TiO2 (titanium(IV) oxide) [#62] by PBE → mean atomic volume 17.0 Å^3/atom; vs measured: TiO2 (P42/mnm): volume 10.41 Å³/atom (diffraction)
ordered Ga0.25Al0.75As(11-20) slab [#160], 6.0 Å thick layer by MACE-MPA-0 (machine-learned potential) → γ_surf 0.64 J/m^2
ordered Hf0.5Zr0.5GeO4 [#6] by MACE-MPA-0 (machine-learned potential) → arithmetic mean of the Voigt and Reuss shear moduli 44.25 GPa, E_Hill 114.4 GPa, ω_max(Γ) of the simulation cell 791.6 cm^-1, polycrystalline Poisson's ratio ν (Hill average) 0.292, longitudinal acoustic velocity (polycrystalline average) 4.839 km/s, vt (polycrystal) 2.621 km/s
Mg-Gd-Ga compound MgGdGa [#189], Si_{Ga} (next to 6 Gd and 3 Mg), with 11.1% silicon by PBEsol → a-axis length 7.244 angstrom, cell length c 4.398 angstrom, average distance from the impurity site to the 9 nearest atoms 2.979 angstrom, ΔV/V (per-atom volumes) -0.635 %
Ge2SiN4 [#9], neutral Vac_{Ge} (site 1 of 2), supercell of 28 atoms by PBE (remark: doubtful) → largest local spin magnetic moment μ_spin 0.509 μB
Hf2S3Se, neutral Hf vacancy (next to 5 S and 1 Se) in a sheet, 36-atom cell by PBEsol → ionization potential 6.22 eV
Ge7C [#156], Ga_{Ge} (site 5 of 7), with 3.57% gallium by PBEsol → D(E) averaged from about 0.4 eV below to about 0.4 eV above EF 0.149 states/eV per atom
ScTaSe2Te2 [#156] by PBE+D3(BJ) → D(E) averaged from about 0.4 eV below to about 0.4 eV above EF 0.541 states/eV per atom
ordered Cd0.375Mg0.5Zn0.125S0.625Se0.375 [#8] by PBE → electron effective mass m* 0.18 mₑ
Ti-Ni-Ga compound Ti6Ni7Ga16 [#225], neutral Ni_{i}, supercell of 29 atoms by optB88-vdW → D(E) averaged from about 0.4 eV below to about 0.4 eV above EF 0.459 states/eV per atom
cadmium zinc oxide (CdZn2O3) [#186], neutral Vac_{Zn} (site 1 of 2), supercell of 48 atoms by r²SCAN → M_tot per cell 2 μB, largest local spin magnetic moment μ_spin 0.394 μB
ordered Sn0.75Ge0.25(11-20) slab [#156], H-capped slab of thickness 4.5 Å by PET-OMat-S (machine-learned potential) → surface energy referenced to the bulk and molecular H2 0.340 J/m^2
Hf2RuNi [P4/mmm], (110) surface, 6.7 Å film by PBEsol → γ_surf 2.03 J/m^2
hcp lanthanum metal(10-10) slab [#194], 9.5 Å thick layer by LDA → WF 3.27 eV; vs measured: La (α, hexagonal, P63/mmc): work function 3.5 eV
Mg4PBr5(10-10) slab [#189], 20.4 Å thick layer by r²SCAN → mean distance to the closest neighbouring atom 2.547 angstrom, film thickness (nucleus to nucleus) 18.40 angstrom, closest atom–atom distance 2.412 angstrom
Cd2Zn3S3Te2 [R3m], (11-20) surface, 4.1 Å film by PBEsol → ionization potential 5.80 eV
ordered Al0.5Ga0.5N(100) slab [#29], 5.5 Å thick layer by PBE → mean distance to the closest neighbouring atom 1.820 angstrom, film thickness (nucleus to nucleus) 3.612 angstrom, closest atom–atom distance 1.779 angstrom
HfSSe [#156], 2D sheet, layer count 1 by PBE0@PBE → electron affinity (EA) 4.33 eV
ramsdellite manganese(IV) oxide(100) slab [#62], 18.1 Å thick layer by PBE+U (remark: not the ground state) → net magnetization 1.00 μB/atom
low quartz (silicon(IV) oxide), (0001) surface plane, 9.1 Å thick layer by HSE06+D3(BJ) → ionization potential 9.60 eV; vs measured: SiO2 (amorphous): ionisation energy 9.4 eV
ordered AlP0.5As0.5(11-20) slab [#156], 5.9 Å thick layer by PBEsol → electron affinity (EA) 4.55 eV
Mn-Fe-Co-Ni compound MnFe3CoNi11 [#123] by LDA → D(E) averaged from about 0.4 eV below to about 0.4 eV above EF 1.071 states/eV per atom, spin polarization near the Fermi level -28.75 %, largest local spin magnetic moment μ_spin 2.770 μB
GeSiO4 [Pc], neutral O vacancy (site 1 of 4), 24-atom cell, from the pure elements by MACE-MPA-0+D3(BJ) (machine-learned potential) → formation energy E_f 4.38 eV
hcp elemental ruthenium(0001) slab, 8.6 Å thick layer by LDA+SOC → D(E) averaged from about 0.2 eV below to about 0.2 eV above EF 1.261 states/eV per atom